Calculated properties

At the MACE-MPA-0 (machine-learned potential) level, GeHfIn₂O₇ (Cm) (biaxially strained by +1.5% in the (001) plane) shows a volume of 14.8 Å³/atom.
At the PBEsol level, BaIrO3 (Pm-3m) shows a DOS within ~0.2 eV of EF of 0.808 states/eV per atom.
At the SevenNet-0 (machine-learned potential) level, CNTiZr (P4/mmm) (uniaxially strained by -1.5% along [100]) shows a strain-induced change in total energy of 2.539 meV per atom and a uniaxial stress (tension positive) of -4.709 GPa.
At the MACE-MPA-0 (machine-learned potential) level, Ba₂O₆SnZr (P4/mmm) (remark: without LO-TO splitting) shows a highest phonon wavenumber at q = 0 (without LO–TO splitting) of 662 cm⁻¹.
In the lab, InP0.4As0.6 (alloy, F-43m) shows a band gap of 0.79 eV (film, 77 K, photoluminescence). At the r2SCAN level, ordered InP₀.₄As₀.₆ (R3m) shows a calculated lowest direct bandgap of 0.354 eV.
According to MACE-MPA-0 (machine-learned potential), CHfTi (R3m) (biaxially strained by +1% in the (0001) plane) has a volume of 14.9 Å³/atom.
According to EAM (force field), Ta₃W₂ (Fmmm) has a volume of 17.0 Å³/atom.
At the r2SCAN level, ordered Hg₀.₂₅Zn₀.₇₅S (P-4m2) (biaxially strained by -2.4% in the (001) plane) shows a calculated lowest direct bandgap of 1.531 eV.
At the PBE level, AlCoCu (P3m1) (in the unit cell of CoAgAl) shows a net spin moment of 0.43 μ_B/atom.
At the GFN1-xTB (tight binding) level, AlB₃N₄ (Imm2) (under 4 GPa pressure) shows a CBM effective mass of 0.67 m_0.
At the LDA level, MgO₄Sn₃ (Amm2) (biaxially strained by +0.8% in the (001) plane) shows a calculated electronic band gap of 0.91 eV.
According to PBE, FeNiPt (P3m1) has a unit-cell parameter a of 2.673 Å, a c of 6.362 Å, a ρ_calc of 13.06 g/cm^3, an average nearest-neighbor distance ⟨dNN⟩ of 2.547 Å, a shortest Pt nearest-neighbour distance of 2.673 Å and a d_max from Pt to its first coordination shell of 2.706 Å.
According to PET-OMat-S (machine-learned potential), GeNiPtSi (Pm) has a lowest zone-center optical phonon frequency (negative if imaginary) of 63.10 cm⁻¹.
At the SevenNet-l3i5 (machine-learned potential) level, AlGa₂O₆Sc (R3) (applied [0001]–[11-20] shear of +4.5%) shows a strain-induced change in total energy of 4.894 meV per atom and a shearing stress of 3.397 GPa.
At the r2SCAN level, Si3Ge5 (Pmm2) (+1.5% biaxial strain in the (100) plane) shows a volume of 22.2 Å³/atom.
According to PBE+D3(BJ), B₂NP (P-6m2) has a CBM effective mass of 0.28 m_0.